First-principles data

Calculations on cubic NiGe (nickel germanide) in P2_13, #198 (+2% [111] uniaxial strain) with LDA yield a calculated electronic band gap of 0.0 eV. Calculations on Nb3Ru in Cmcm with PET-OMAD-S (machine-learned potential) yield an atomic volume of 16 A^3/atom. Calculations on CaCrRh2 in P4/mmm with r²SCAN yield an elastic stiffness constant C12 of 70.48 GPa, an elastic stiffness constant C13 of 93.71 GPa, an elastic stiffness constant C33 of 172.4 GPa, an elastic stiffness constant C44 of 49.15 GPa, a largest on-site spin moment of 2.767 Bohr magnetons and a Poisson's ratio (Voigt–Reuss–Hill average) of 0.322. With r2SCAN-L, we obtain for LiCoN in Pmn21 a density of states within about 0.2 eV of the Fermi energy of 0.487 states/eV per atom. Calculations on rhombohedral BaSnO3 (barium stannate) in R-3, #148 (pressurized to 10 GPa) with PBEsol yield an atomic volume of 15 A^3/atom. Experimentally, BaSnO3 (Pm-3m) at ambient pressure has a volume of 13.87 Å³/atom (diffraction). Calculations on trigonal Sn3S2Se2Te2 in P-3m1, #164 (ordered, space group P3m1, 17% unlike pairs) with rev-vdW-DF2 yield a heat of formation of -0.3 eV/atom. With r²SCAN, we obtain for tetragonal Cu3NS4 in I-42m, #121 a heat of formation of 0.2 eV/atom. Calculations on rhombohedral Sr2BaAsPO8 in R3m, #160 with r²SCAN yield an optical absorption threshold at 10 per micron of 6.343 eV, a power reflection coefficient at 589 nm of 8.347 %, an index of refraction at 589 nm of 1.813, a k (589 nm) of 0.000, an index of refraction at 193 nm of 2.275 and a k (193 nm) of 0.173. Calculations on monoclinic C7H5BrS2 in P2_1, #4 with rVV10 yield a directional harmonic mean hole mass ⟨1/mh*⟩⁻¹ of 2.411 m_e. With r2SCAN+SOC, we obtain for cubic Mn3Ge in Pm-3m, #221 (up-up-down spin configuration) a density of states within about 0.2 eV of the Fermi energy of 0.507 states/eV per atom, a largest on-site spin moment of 3.395 Bohr magnetons and a maximum on-site orbital magnetic moment (absolute value) of 0.009 Bohr magnetons. Measurements on Mn3Ge (hexagonal, P63/mmc) find an ordered moment of 2 μB (for Mn, neutron diffraction). With r²SCAN, we obtain for InGa3Al2N6 in C222 (remark: without LO-TO splitting) a highest phonon wavenumber at q = 0 (without LO–TO splitting) of 728 cm^-1. With optB88-vdW, we obtain for trigonal WSn4C5 in P3m1, #156 a heat of formation of 0.9 eV/atom. Calculations on trigonal Ga4AlBAs6 in P3m1, #156 with PET-OMat-S (machine-learned potential) yield a wavenumber of the lowest-lying optical phonon at the Brillouin zone centre (negative if imaginary) of 38.98 cm^-1. With PET-MAD-S 1.6 (machine-learned potential), we obtain for tetragonal Au2CuZrTe4 in I-42m, #121 a heat of formation of -0.3 eV/atom. With SevenNet-0 (machine-learned potential), we obtain for tetragonal MnCo4Al5 in P4/mmm, #123 an elastic stiffness constant C44 of 111.7 GPa, a Poisson's ratio (Voigt–Reuss–Hill average) of 0.317, a vL (polycrystal) of 6.901 km s⁻¹, a polycrystalline shear wave velocity of 3.573 km s⁻¹ and a ΘD (elastic) of 521.4 K. With TASK, we obtain for Cd2LuSbO6 in C2/m (on the lattice of Ca2LuSbO6) a CBM effective mass of 0.30 m_e. Calculations on monoclinic ordered TaSe0.25S2.75 in Pm, #6 ((010) in-plane biaxial strain of +2%) with r2SCAN+D3(BJ) yield an atomic volume of 20 A^3/atom. Calculations on V3SnO8 in P2 (+2.25% biaxial strain in the (100) plane) with rSCAN yield a magnetization M of 0.2 Bohr magnetons per atom. With DD-PBE0+SOC, we obtain for HfTi3O8 in P422 (on the lattice of HfZr3O8) a calculated electronic band gap of 3.1 eV. With HSE06, we obtain for TaIr2Co in Amm2 a calculated electronic band gap of 0.0 eV. Calculations on tetragonal Li2CdSiS4 in I-42m, #121 with PET-MAD-S 1.6 (machine-learned potential) yield an atomic volume of 20 A^3/atom. With SevenNet-l3i5 (machine-learned potential), we obtain for rhombohedral Zr2Mo2CrC5 in R3m, #160 (-2% [0001] uniaxial strain) a strain-induced change in total energy of 3.680 meV/atom and a σ (uniaxial, tension positive) of -5.277 GPa. With r²SCAN, we obtain for Ruddlesden–Popper bilayer strontium ruthenate in I4/mmm, #139 (shear strain of +1.8% between the [110] and [001] directions) a magnetization M of 0.3 Bohr magnetons per atom. Calculations on bcc tantalum with EAM (force field) yield an atomic volume of 18 A^3/atom. Experiment gives it a volume of 18.01 Å³/atom (diffraction). Calculations on tetragonal Mg3Y4Ga in P4/mmm, #123 with HSE06 yield a calculated electronic band gap of 0.0 eV. With r²SCAN, we obtain for rhombohedral CaLa2RhO6 in R-3, #148 ((0001) in-plane biaxial strain of -0.75%) a spin polarization P close to the Fermi level of -99.55 %, a largest on-site spin moment of 0.572 Bohr magnetons, a strain-induced change in total energy of 1.209 meV/atom and a mean in-plane stress σ∥ (positive = tensile) of -1.964 GPa. With PET-OMAD-S (machine-learned potential), we obtain for Ti2NbMo5 in P42/mmc a G_VRH of 46.16 GPa, a Young's modulus (Voigt–Reuss–Hill average) of 128.4 GPa, a Γ-point frequency of the computational cell's topmost phonon branch of 285.1 cm^-1, a configurational energy (I4/mmm ordering taken as zero) of 1.891 meV/atom, a Poisson's ratio (Voigt–Reuss–Hill average) of 0.390 and a vL (polycrystal) of 5.358 km s⁻¹. Calculations on orthorhombic NiPtCuAl3 in Pmm2, #25 (pressurized to 7.5 GPa) with AM05 yield a calculated electronic band gap of 0.0 eV. With rev-vdW-DF2, we obtain for orthorhombic LuCl3 (lutetium chloride) in Pmmn, #59 a calculated direct band gap of 3.619 eV. With MACE-MPA-0 (machine-learned potential), we obtain for tetragonal Fe2Ni9Sn in P4/mmm, #123 an elastic stiffness constant C44 of 114.5 GPa, a Poisson's ratio (Voigt–Reuss–Hill average) of 0.298, a vL (polycrystal) of 5.921 km s⁻¹, a polycrystalline shear wave velocity of 3.175 km s⁻¹ and a ΘD (elastic) of 464.7 K. With OFR2, we obtain for cubic ZrB12 (zirconium dodecaboride) in Fm-3m, #225 ((001) in-plane biaxial strain of +2%) a calculated electronic band gap of 0.0 eV. As measured, unstrained ZrB12 (Fm-3m) has a band gap of 0 eV (a metal, no gap). With r²SCAN, we obtain for monoclinic Cs2BaPb2Te4 in C2/m, #12 a CBM effective mass of 0.30 m_e.